Computed values

rhombohedral SnHfCd2O6 in R3
functional: SevenNet-0 (machine-learned potential)
mean atomic volume: 13.0 Å3/atom

monoclinic PdPt3GeSi3 in Pm
functional: GGA-PBEsol
a-axis lattice constant: 5.601 Å
cell parameter along the b axis: 3.609 Å
c-axis lattice parameter: 5.987 Å
density: 11.64 g/cm^3
mean nearest-neighbour (NN) spacing: 2.437 Å
lattice parameter β (conventional cell): 90.16 °

HfTiAs2Br2, sheet, +4% biaxial strain in its plane
functional: GGA-PBE
remark: doubtful
ionization potential (IP): 5.51 eV

monoclinic GeSi2N4 in P2_1/m, +1% uniaxial strain along [010]
functional: GGA-PBEsol
mean atomic volume: 11.1 Å3/atom

Ge3Si in P-4m2, +2% uniaxial strain along [001]
functional: GGA-PBE
remark: without LO-TO splitting
highest optical phonon frequency at Γ: 379 cm^-1

NiAlF5 in C2/m
functional: PBEsol+U
net magnetic moment μ: 0.00 μB/atom

trigonal Hg4S2SeTe in P3m1, -2% biaxial strain in the (11-20) plane
functional: Stillinger-Weber (force field)
E_strain: 5.454 meV atom⁻¹
mean in-plane stress σ∥ (positive = tensile): -1.587 GPa

TiMoN2 in P3m1
functional: GGA-PBE
average DOS within approximately ±0.4 eV of the Fermi level: 0.452 states/eV per atom

LaY2ScO6 in R3, +2% uniaxial strain along [11-20]
functional: HSE
calculated energy band gap: 5.79 eV

rhombohedral TcInAgCl6 in R3
functional: LDA
ΔHf: -0.89 eV atom⁻¹

rock salt ZrAs
functional: rSCAN
calculated energy band gap: 0.00 eV
observed: ZrAs (P63/mmc): band gap 0 eV (metallic, no gap)

HgZnSe2 in R-3m
functional: GGA-PBE
ΔHf: -0.20 eV atom⁻¹

orthorhombic In2Ag9Au in Cmmm, -1.6% uniaxial strain along [100]
functional: r²SCAN
first-shell In bond distance (max.): 3.011 Å
strain averaged over the two transverse directions: 0.499 %

tetragonal Pb2SnSr in P4/mmm, at 0.5 GPa
functional: LDA
remark: doubtful
average DOS within approximately ±0.2 eV of the Fermi level: 0.399 states/eV per atom
Fermi velocity averaged over the Fermi surface: 4.664 10⁵ m/s

orthorhombic Ti2Ag2Rb2PN3 in Fmm2
functional: PW91
ΔHf: -0.44 eV atom⁻¹

monoclinic Hg4SSe3 in Cm
functional: LDA
mean atomic volume: 27.3 Å3/atom

orthorhombic GaAl3Sb2As2 in Fmm2
functional: GGA-PBEsol
mean atomic volume: 26.6 Å3/atom

orthorhombic AlSc2N3 in Immm, -0.5% biaxial strain in the (001) plane
functional: r²SCAN
first-shell Sc bond distance (max.): 2.246 Å
strain perpendicular to the (001) plane: 0.215 %

cubic Co3LiC in Pm-3m, on the lattice of ScCo3C
functional: GGA-PBEsol
net magnetic moment μ: 0.42 μB/atom

cubic SrTiO3 in Pm-3m, -0.75% biaxial strain in the (001) plane
functional: r²SCAN
me*: 0.60 m₀
observed: SrTiO3 (Pm-3m): electron mass 1.5 mₑ (a cyclotron mass, at a low temperature, by quantum oscillations, on electron-doped single crystals)

tetragonal HfAl2BaO6 in P4/mmm
functional: SevenNet-l3i5 (machine-learned potential)
lowest optical phonon frequency at Γ (imaginary shown as negative): -202.9 cm^-1

TiZrTe4, nanosheet, +3% biaxial strain in its plane
functional: GGA-PBEsol
remark: doubtful
average DOS within approximately ±0.2 eV of the Fermi level: 0.297 states/eV per atom

rutile SnO2 in P42/mnm, -1.5% uniaxial strain along [001]
functional: LDA
remark: without LO-TO splitting
highest optical phonon frequency at Γ: 752 cm^-1
observed: unstrained SnO2 (rutile, P42/mnm): highest zone-centre phonon 777 cm⁻¹ (single crystal, B2g mode)

RuNi2Ga in Fm-3m, at 4 GPa
functional: PET-OMat-S (machine-learned potential)
mean atomic volume: 12.2 Å3/atom